Simulation summary

| formula | space group | system | expt. | functional | remark | result |
|---|---|---|---|---|---|---|
| B1 ScS(110) slab | - | 7.3-Å-thick slab | - | r2SCAN | - | surface energy per unit area 1.12 J m-2 |
| HfO2 | P42/nmc | Nb substituting for Hf, 1 in 8 | - | MACE-MPA-0 (machine-learned potential) | - | substitution energy E_sub 2.83 eV |
| In3Al2P2As3 | Cm, #8 | In_P[0] center (next to 1 Al and 3 In), 30-atom simulation cell, with respect to the elemental phases | - | MACE-MPA-0 (machine-learned potential) | - | E_form 2.23 eV |
| NbWHf2O8 | Pm | - | - | r2SCAN | - | electronic density of states near the Fermi level (within about 0.4 eV) 0.360 states/eV per atom |
| TaAl(10-10) slab | R-3m, #166 | 5.1-Å-thick slab | - | PBE | - | electron work function 4.15 eV |
| TiTaSi2 | Immm | (100) surface, 8.9 Å film | - | r2SCAN | doubtful: it includes the strain energy of another functional's geometry | surface energy per unit area 2.13 J m-2 |
| MnAu2 | I4/mmm | neutral Mn vacancy, 27-atom cell, Mn-rich | - | MACE-MPA-0 (machine-learned potential) | - | E_form 1.06 eV |
| fcc Cu(110) slab | - | 7.5-Å-thick slab | - | LDA | doubtful | electronic density of states near the Fermi level (within about 0.2 eV) 0.291 states/eV per atom |
| NaBiTi2O6 | R3, #146 | V_Bi[0] center, supercell of 40 atoms | - | AM05+U | - | total spin magnetic moment of the cell 0.996 μ_B; maximum spin magnetic moment on a single atom 0.167 μ_B |
| SnSi4C5 | Imm2, #44 | - | - | revPBE | - | electron band mass 0.29 m₀ |
| In5P3As2 | I-4m2 | Si substituting for In (site 2 of 3), 10% Si | - | PBE | - | calculated HOMO-LUMO gap 0.000 eV |
| In2Ga3P5 | R3m | - | - | PBEsol | - | cell volume per atom 22.2 Å³/atom |
| InGa4As5(100) slab | Imm2, #44 | 8.3-Å-thick slab | - | PBE | - | mean nearest-neighbour distance 2.491 Å; slab thickness between the outermost nuclei 6.830 Å; smallest interatomic separation 2.456 Å |
| SnGe3Si2N8 | Pm, #6 | Sn_Si[0] center (site 2 of 2), 28-atom simulation cell, with respect to the elemental phases | - | PBE+D3(BJ) | doubtful: it includes the strain energy of another functional's geometry | E_form 4.40 eV |
| perovskite LaInO3 | - | - | volume = 13.97 Å³/atom (295 K, diffraction) | PET-OMAD-S (machine-learned potential) | - | cell volume per atom 14.2 Å³/atom |
| HfSc3N4 | Pm-3m, #221 | - | - | PBE | - | electronic density of states near the Fermi level (within about 0.4 eV) 0.152 states/eV per atom |
| Pb2SeS | - | 2D sheet | - | PBE | doubtful: the cell and its end members may not have kept one structure | ΔE_mix vs. isostructural 2D PbSe and 2D PbS 9.506 meV atom⁻¹ |
| CaCo2As2(100) slab | I4/mmm, #139 | 8.0-Å-thick slab | - | PBE | - | electronic density of states near the Fermi level (within about 0.2 eV) 0.668 states/eV per atom; maximum spin magnetic moment on a single atom 0.000 μ_B |
| Ba2TiRuO6 | P4/mmm, #123 | - | - | SevenNet-0 (machine-learned potential) | - | ΔH_f -2.46 eV/atom |
| MgCuZn4O6 | P3m1, #156 | Al_Zn center (site 4 of 4), Al doping level: 25% | - | PBE | - | spin polarization near the Fermi level -21.11 %; total spin magnetic moment of the cell 0.187 μ_B; maximum spin magnetic moment on a single atom 0.141 μ_B |
| TiVSi4(110) slab | F222, #22 | 8.1-Å-thick slab | - | optB86b-vdW | - | electronic density of states near the Fermi level (within about 0.2 eV) 0.672 states/eV per atom |
| ScGaAl2N4 | Pm | O substituting for N (next to 3 Al and 1 Sc), under +3% of biaxial strain in the (010) plane ({11-20} on the underlying hexagonal axes), 1 in 16 | - | vdW-DF-cx | doubtful | total spin magnetic moment of the cell 0.498 μ_B; maximum spin magnetic moment on a single atom 0.089 μ_B |
| layered perovskite K2MnF4(001) slab | - | 19.7-Å-thick slab | - | rSCAN | - | maximum spin magnetic moment on a single atom 4.506 μ_B |
| Cd3ZnTe4 | P-43m, #215 | Ga_Zn center, substituted fraction x = 1/4 | - | PBEsol | - | substitution energy E_sub 0.83 eV |
| GeSi2O6 | C2, #5 | Al_Si center, Al doping level: 12.5% | - | r2SCAN | - | total spin magnetic moment of the cell 1 μ_B; maximum spin magnetic moment on a single atom 0.192 μ_B |
| KH2OBrCl2 | Pc, #7 | - | - | PBEsol | doubtful | electron band mass 2.22 m₀ |
| 6H-CdI2 | P-3m1, #164 | 2D sheet, number of layers: 3 | - | PBE+D3(BJ) | - | mean nearest-neighbour distance 2.999 Å; thickness d from the bottommost to the topmost atom 17.20 Å; mean layer spacing 6.865 Å |
| Al2O3 | Pnnm | P substituting for O (2-fold site), 16.7% P | - | PBE | - | calculated HOMO-LUMO gap 0.000 eV |
| CoAuSi2 | Pmn2_1, #31 | - | - | PBEsol | - | calculated electronic band gap 0.00 eV |
| Sc2InGaSi4O14 | C2, #5 | - | - | SevenNet-l3i5 (machine-learned potential) | - | B_0 153 GPa |
| ZrTe | P-6m2 | Ti substituting for Zr, 5.56% Ti | - | PBEsol | - | electronic density of states near the Fermi level (within about 0.4 eV) 0.310 states/eV per atom |
| Zn3Ga2GeO8 | Cm, #8 | - | - | PBE | - | crystallographic density D_x 5.686 g/cm3; mean nearest-neighbour distance 1.952 Å; length of lattice vector a 17.43 Å; b-axis length 3.193 Å; lattice parameter c 5.665 Å; ∠(a, c) of the conventional cell 96.61 degrees |